Calculated properties

| compound | space group | case | experimental value | method | remark | result |
|---|---|---|---|---|---|---|
| Ag2VNbO6 | R3 | on the lattice of Ag2TaNbO6 | - | optB88-vdW | doubtful | mean electron effective mass 1.79 m_e |
| Li2Fe2PAs | P4mm | spins alternating (001) planes | - | LAK | - | density of states within about 0.4 eV of the Fermi level 0.533 states/eV per atom; largest spin moment on one atom 2.380 μB |
| Co2 Fe5 Ni1 Pt2 | P4/mmm | - | - | PBEsol | - | density of states within about 0.2 eV of the Fermi level 0.809 states/eV per atom; spin polarisation near the Fermi level -54.57 %; largest spin moment on one atom 2.746 μB |
| Ta3AlC2 MAX phase | - | [0001] axis strained by +2%, remaining dimensions unchanged | - | LAK | - | calculated band gap 0.00 eV |
| Mo1 Te4 W1 | P3m1 | - | - | rev-vdW-DF2 | - | formation energy -0.15 eV/atom |
| Ba2SeS | P4/mmm | +1.2% biaxial strain in the (001) plane | - | GW (G0W0@LDA) | - | calculated smallest direct gap 3.144 eV |
| PbSiPSb | R3m | - | - | rev-vdW-DF2 | - | density 5.025 g/cm³; mean distance to the nearest neighbour 2.451 Å; lattice constant a 4.071 Å; lattice constant c 26.80 Å; mean distance from the P site to its first shell of neighbours 2.222 Å |
| As2 Ge1 Pb1 | R3m | - | - | vdW-DF | doubtful: it includes the strain energy of another functional's geometry | formation energy 0.12 eV/atom |
| Br1 S1 Sb1 | Pnma | - | - | LDA | - | mean electron effective mass 0.32 m_e |
| Ga2 Zr3 | P4/mbm | applied [100]–[001] shear of +4.5% | - | r2SCAN | - | density of states within about 0.2 eV of the Fermi level 1.046 states/eV per atom; energy relative to the unstrained cell 11.38 meV/atom; shear stress 4.071 GPa |
| CsCl-type AgLi | Pm-3m | - | - | LDA | - | density of states within about 0.2 eV of the Fermi level 0.297 states/eV per atom; mean Fermi velocity 9.046 10⁵ m/s |
| C1 S2 Ti2 | I4/mmm | - | - | PBE+D3(BJ) | - | formation energy -0.78 eV/atom |
| Hf1 O4 Sn1 | P-4m2 | - | - | GW (G0W0@PBE) | - | calculated band gap 3.12 eV |
| Nb2 Se3 | P2_1/m | - | volume = 20.02 Å³/atom (diffraction) | PBE | - | volume 20.5 Å³/atom |
| Mg1 S2 Se2 Zn3 | P3m1 | under uniaxial strain of -1.5% in the [0001] direction | - | WC | - | calculated smallest direct gap 1.352 eV |
| Bi1 Nb1 O6 Pb2 | Amm2 | (010) plane strained biaxially by -3% | - | HSE06@PBE | - | calculated band gap 2.79 eV |
| Au1 Pd3 Sn4 | C2/m | - | - | revTPSS | - | density of states within about 0.2 eV of the Fermi level 0.443 states/eV per atom |
| La2NiO4 | Fmmm | +2.25% shear strain between [001] and [110] | unstrained La2NiO4 (phase not stated): band gap = 4.0 eV | r2SCAN | - | calculated band gap 1.15 eV |
| BaTiO3 | Amm2 | - | volume = 12.85 Å³/atom (diffraction) | PET-MAD-S 1.6 (machine-learned potential) | - | volume 13.0 Å³/atom |
| K1 Mg1 N2 Sc1 | P-4m2 | under uniaxial strain of +1.6% in the [001] direction | - | AM05 | - | volume 19.3 Å³/atom |
| defect chalcopyrite ZnIn2Se4 | - | (001) plane strained biaxially by +2.25% | - | r2SCAN | - | static dielectric constant 10.2 |
| ZrTi2NiSi4 | Pm | - | - | revPBE | doubtful: the average over energy may be far from the value at the Fermi level itself, and can even change the other way | density of states within about 0.2 eV of the Fermi level 0.571 states/eV per atom |
| O1 Te1 W1 | P-6m2 | - | - | LDA | - | density of states within about 0.2 eV of the Fermi level 0.279 states/eV per atom |
| Hf1 O4 Zr1 | Pmmn | (001) plane strained biaxially by -1% | - | GLLB-SC | - | mean electron effective mass 1.25 m_e |